First-principles data

## orthorhombic LaCrOS2 in Pnma
HSE06 hybrid DFT results
calculated minimum direct band gap: 2.31 eV

## cubic ordered Hg0.25Cd0.75Se in P-43m
HSE06 hybrid DFT results
calculated minimum direct band gap: 1.06 eV

## monoclinic Ga2Te5 in P21/c
HSE06 hybrid DFT results
calculated minimum direct band gap: 1.55 eV
observed: Ga2Te5 (I4/m): smallest direct gap = 1.36 eV (film, optical absorption corrected for scattering)

## rhombohedral BaSn2P2 in R-3m, non-spin-polarized
r2SCAN meta-GGA results
calculated minimum direct band gap: 0.11 eV

## orthorhombic MgAlIrS4 in Imma
HSE06 hybrid DFT results
calculated minimum direct band gap: 2.64 eV
calculated band gap in the presence of spin-orbit coupling: 2.46 eV

## triclinic Ca7Ge4Cl28 in P-1
HSE06 hybrid DFT results
calculated minimum direct band gap: 5.04 eV

## tetragonal Tl2CdSnS4 in I-42m
HSE06 hybrid DFT results
calculated minimum direct band gap: 1.54 eV
calculated band gap in the presence of spin-orbit coupling: 1.32 eV

## triclinic OsN3F2 in P-1
r2SCAN+rVV10 results
calculated minimum direct band gap: 2.51 eV

## orthorhombic KCdP3 in P212121
HSE06 hybrid DFT results
calculated minimum direct band gap: 1.83 eV

## Na4Al4Si19 in I-43m
HSE06 hybrid DFT results
calculated minimum direct band gap: 0.89 eV

## ScSbO4 in P21/c
HSE06 hybrid DFT results
calculated minimum direct band gap: 4.09 eV

## trigonal Ag2CrF6 in P321
HSE06 hybrid DFT results
calculated minimum direct band gap: 0.13 eV